Simulation summary

When Ra2BaTiO5 (Ima2) is calculated with r2SCAN, the volume per atom is 18.6 Å³/atom.
When RbRh2As2 (I4/mmm) is calculated with PBE, the volume per atom is 23.2 Å³/atom.
We ran r2SCAN on BeSiN2 (Pna21) and found that its volume per atom is 8.5 Å³/atom.
We ran r2SCAN on Nb4B8H (Cm) (spin polarisation off) and found that its volume per atom is 8.7 Å³/atom.
We ran r2SCAN on Ca3(BO3)2 (R-3c) and found that its volume per atom is 11.5 Å³/atom. In experiments on it, the volume is 11.59 Å³/atom (diffraction).
When LaLu3Ir4 (P4/mmm) is calculated with r2SCAN, the volume per atom is 19.6 Å³/atom.
When LiPb2F5 (Cmc21) is calculated with r²SCAN+rVV10, the volume per atom is 14.8 Å³/atom.
We ran r2SCAN on Ti2In2N (P-3m1) and found that its volume per atom is 16.4 Å³/atom.